formula  space group  system  expt.  method  remark  result
zinc-blende ZnO  -  uniaxial strain ε = -1.6% along [110]  unstrained ZnO (P63mc): highest zone-centre phonon 551.7 cm⁻¹ (single crystal, 10 K, inelastic neutron scattering)  LDA  without LO-TO splitting  highest-frequency Γ mode without LO–TO splitting 414 cm⁻¹
Pt2Cu5Ni  I4/mmm  -1% equibiaxial strain in (100)  -  r2SCAN+SOC  -  strain-induced change in total energy 2.465 meV per atom; mean in-plane stress (negative in compression) -3.124 GPa
SnSe  P3m1  keeping the GeSe lattice  -  r2SCAN+rVV10  without LO-TO splitting  highest-frequency Γ mode without LO–TO splitting 221 cm⁻¹
Cs2MgGeTe4  I-42m  -  -  PBEsol  without LO-TO splitting  highest-frequency Γ mode without LO–TO splitting 259 cm⁻¹
YHBrI  P63mc  -  -  vdW-DF  -  calculated minimum direct band gap 3.360 eV
AlB4N5  I-4  -  -  DD-RSH-CAM  -  calculated VBM–CBM gap 6.12 eV
LaFeGe3  I4mm  -1.5% equibiaxial strain in (001)  -  r²SCAN  without LO-TO splitting  highest-frequency Γ mode without LO–TO splitting 307 cm⁻¹
Mg2HgZn3O6  P3m1  -  -  r²SCAN  doubtful: the gap is so narrow that the bands may be inverted  conduction-band effective mass 0.20 m_e
ZrWCoSi2  I-4m2  +3% equibiaxial strain in (110)  -  PBEsol+SOC  -  calculated VBM–CBM gap 0.00 eV
H2HgF4  C2/m  at 3 GPa  -  PBE0  -  calculated VBM–CBM gap 5.02 eV
Mg5S3Se2  I-4m2  -  -  rMS-RPBEl  -  ΔH_f -1.35 eV/atom
Cs2ZnF5  P4/mmm  -  -  HSE06  -  c33 56.13 GPa; c44 12.88 GPa; Voigt-Reuss-Hill Poisson ratio ν_VRH 0.275; longitudinal acoustic velocity (polycrystalline average) 2.976 km s⁻¹; v_t (polycrystal) 1.658 km s⁻¹; Debye temperature derived from elastic moduli 196.5 K